Calculated properties

## GaAl$_{3}$O$_{6}$ [P$\bar{1}$]
HSE results
theoretical direct gap E$_{g}$^dir: 5.94 eV
expt.: GaAl3O6 (alloy, R-3c): band gap = 7.88 eV (film, XPS energy-loss onset)

## orthorhombic InS [Pnnm]
AMSET without the carriers' screening of phonons (r²SCAN's bands fitted to HSE06's, with spin-orbit coupling) results
relative contribution of polar optical phonons to hole scattering in the pure crystal at 600 K: 95 %
p-type power factor anisotropy at 600 K (AMSET, best-axis peak over worst-axis value at the same doping): 3.6
doping-optimised p-type AMSET power factor along the most favourable axis at 600 K: 9.6 μW/(cm K²)
σ (p = 10¹⁹ cm⁻³, 600 K, AMSET): 34 S/cm
AMSET carrier mobility at a p-type doping level of 10¹⁹ cm⁻³ and T = 600 K: 21 cm²/(V s)

## BaMg$_{4}$Si$_{3}$ [P4/mmm]
r²SCAN results
modulus of rigidity: 48 GPa
Young's modulus E: 111 GPa

## MgZnSe2 [Pmn21]
r²SCAN+rVV10, harmonic results
r2SCAN rms vibrational amplitude of Zn per Cartesian direction at 298 K: 0.119 Å

## La$_{3}$BiO$_{7}$ [Cmcm]
an optimally tuned hybrid (PBE-based) results
tuned short-range exact-exchange admixture: 23.7 %
position variance ⟨r²⟩ − ⟨r⟩² of the tuning Wannier function: 1.54 Å²

## Ti$_{3}$Co$_{4}$Zn [R$\bar{3}$m]
r²SCAN results
bulk elastic modulus: 167 GPa

## MnMo$_{2}$S$_{4}$ [C2/m]
r²SCAN results
modulus of rigidity: 54 GPa
Young's modulus E: 134 GPa

## MnCo [Pm$\bar{3}$m]
r²SCAN+rVV10 results
largest atomic magnetic moment: 3.00 μ_B
net magnetization: 2.07 T
abs(P(E$_{F}$)): 86 %
magnetic energy difference ΔE = E$_{other}$ − E$_{FM}$ (lowest-energy other order): 55 meV per magnetic atom

## MgHg$_{2}$Te$_{3}$ [Imm2], temperature: 300
r²SCAN+rVV10 results
c-axis phonon thermal conductivity κ$_{ph}$ at room temperature (Boltzmann transport equation, r²SCAN meta-GGA): 0.58 W m⁻¹ K⁻¹

## Al$_{2}$Hf$_{5}$N$_{3}$ [R$\bar{3}$m]
r²SCAN results
total magnetic moment per atom: 0.00 μB per atom

## Mn3O4 [I41/amd]
HSE results
remark: without scattering by spins
lattice contribution to the a-axis thermal conductivity at room temperature (HSE06 + BTE): 15.45 W m⁻¹ K⁻¹
b-axis lattice thermal conductivity at room temperature (HSE06, phonon BTE): 15.45 W m⁻¹ K⁻¹
c-axis lattice thermal conductivity at room temperature from the Boltzmann transport equation with HSE06: 7.95 W m⁻¹ K⁻¹
κ$_{L}$,avg (300 K, isotopically pure, BTE, HSE06): 12.95 W m⁻¹ K⁻¹
κ$_{L}$ along the highest-κ$_{L}$ direction (BTE, HSE06, 300 K): 15.45 W m⁻¹ K⁻¹
expt.: thermal conductivity = 7.23 W/(m K) (ceramic, 310.9 K, bulk density 4.21 g/cm3), thermal conductivity = 7.23 W/(m K) (ceramic, 310.9 K, bulk density 4.21 g/cm3, not fully dense)

## CuGaSnSe4 [I-4]
DD-RSH-CAM with spin-orbit coupling results
theoretical E$_{g}$: 1.67 eV
expt.: CuGaSnSe4 (tetragonal): band gap = 1.42 eV

## YAlC [Cmcm]
linear response in r²SCAN results
electron-phonon coupling strength: 0.18

## GaSn2Bi [I-42d]
r²SCAN+rVV10 results
bulk elastic modulus: 44 GPa

## cubic perovskite BaZrO$_{3}$
phonons at Γ and the response to a field (r²SCAN) results
static dielectric constant used in AMSET: 54.3
effective polar optical phonon energy: 67 meV

## MgPd$_{2}$In$_{2}$ [P$\bar{3}$m1]
r²SCAN results
ω$_{p}$,mid/ω$_{p}$,max (principal values): 0.98
planar-surface α$_{s}$: 35 %
visible light transmission (VLT) at 10 nm film thickness: 41 %
localized surface plasmon resonance quality factor −ε$_{1}$/ε$_{2}$ at 633 nm: 0.26
optical reflectance for 633 nm light: 38 %
variation of reflectance R with polarisation at 633 nm: 40 points

## Chevrel-phase Mo$_{3}$Te$_{4}$
r²SCAN+rVV10 results
total magnetic moment per atom: 0.00 μB per atom

## Tm4NiIn [F-43m]
Meep, on r²SCAN results
WGP ER (λ = 365 nm): 23.0 dB
wire-grid polarizer transmittance at 365 nm: 66 %

## (11$\bar{1}$) CaLaGa$_{3}$S$_{7}$ surface [P2$_{1}$]
r²SCAN+rVV10 results
remark: perhaps lowered by a distortion
surface formation energy: 0.68 J/m2

## NbNi$_{5}$Cu$_{2}$ [I4/mmm]
linear response in PBEsol results
electron-phonon coupling strength: 0.11

## BaBi$_{2}$O$_{6}$ [P$\bar{3}$1m]
Boltzmann equation in r²SCAN+rVV10 results
off-diagonal share of the lattice thermal conductivity at room temperature from r2SCAN Boltzmann transport: 3.61 %
ratio of maximum to minimum directional lattice thermal conductivity at room temperature from the Boltzmann transport equation with the r2SCAN functional: 1.75
minimum principal component of κ$_{ph}$(300 K) from the BTE at the r²SCAN level: 2.80 W m⁻¹ K⁻¹
mean fractional phonon linewidth at room temperature from r²SCAN Boltzmann transport calculations: 1.58 %
r²SCAN+rVV10 κ$_{l}$,avg at room temperature: 4.19 W m⁻¹ K⁻¹

## Ta$_{2}$Ni$_{3}$Se$_{8}$ [Pbam], temperature: 300, carriers: holes, doping: 19
r²SCAN results
hole drift mobility along the second-best axis at room temperature from AMSET: 19 cm²/(V s)
relative contribution of polar optical phonons to hole scattering in the pure crystal at room temperature: 84 %
Fröhlich scattering rate for holes in the pristine material at room temperature: 31.4 per ps
AMSET carrier mobility at a p-type doping level of 10¹⁹ cm⁻³ and T = 300 K: 10 cm²/(V s)
σ (p = 10¹⁹ cm⁻³, 300 K, AMSET): 16 S/cm
doping-optimised p-type AMSET power factor along the most favourable axis at room temperature: 37.0 μW/(cm K²)

## Ca$_{2}$LaAgF$_{8}$ [I4/mmm]
r²SCAN results
r2SCAN-BTE phonon thermal conductivity at room temperature, maximised over all directions: 2.90 W m⁻¹ K⁻¹

## Sb$_{2}$Se$_{2}$S [R$\bar{3}$m]
G₀W₀@HSE06 with spin-orbit coupling results
signed inversion gap at the G0W0 level (negative when bands are inverted): 0.37 eV
classification margin from one-shot GW: 0.37 eV